crystal  symmetry  system  method  remark  result  experiment
ScAuGe  P63mc  -  DFT (r2SCAN)  doubtful  density of states within about 0.2 eV of the Fermi level 0.133 states/eV per atom  -
beta-NNb₂  -  (0001)-plane biaxial strain: -2.4%  DFT (LDA)  -  volume 12.6 Å³ per atom  -
hexagonal IK  P6₃/mmc  at 1 gigapascals  PBE+D4  -  bulk modulus 17 GPa  IK (Fm-3m) at ambient pressure: bulk modulus = 12.2 GPa (adiabatic)
triclinic Cl₄P₄W₆Y  P1̄  -  DFT-PBE  -  formation energy -0.31 eV per atom  -
hexagonal ordered Ta₀.₅Nb₀.₅C  P6̄m2  -  PET-OMAD-S (machine-learned potential)  -  volume 12.9 Å³ per atom  -
tetragonal BaCu₂O₂  I4₁/amd  (100) biaxial strain, ε∥ = -4.5%, ε⊥ = 0  DFT-PBE  doubtful  mean in-plane stress, positive in tension -11.33 GPa  -
trigonal Pb₆S₅Se  P3̄m1  (0001)-plane biaxial strain: +4.5%  DFT-PBE  -  lattice constant a 4.464 Å; lattice constant c 19.98 Å; density 7.137 g/cm³; mean distance to the nearest neighbour 3.062 Å; shortest distance from Se to its first shell of neighbours 3.130 Å; longest distance from Se to its first shell of neighbours 3.130 Å  -
PbZnSSe  P3m1  at 2 GPa  DFT-PBE  -  lattice constant a 4.060 Å; lattice constant c 23.29 Å; density 5.750 g/cm³; mean distance to the nearest neighbour 2.536 Å; shortest distance from S to its first shell of neighbours 2.394 Å; longest distance from S to its first shell of neighbours 3.028 Å  -
NbMo2ReS8  P3m1  -1.5% biaxial strain in the (0001) plane  r2SCAN+rVV10  doubtful  largest spin moment on one atom 0.657 μB  -
Sr3ZrSn2O9  Pmm2  -  DFT (r2SCAN)  doubtful  formation energy -2.82 eV per atom  -
tetragonal Cd₅S₂Se₂Te  I4̄m2  (100)-plane biaxial strain: +1.5%  Stillinger-Weber (force field)  -  volume 28.2 Å³ per atom  -
alpha-Zr  P6₃/mmc  (0001)-plane biaxial strain: -1.2%  ADP (force field)  -  volume 22.9 Å³ per atom  unstrained Zr (P63/mmc): volume = 23.28 Å³/atom (diffraction)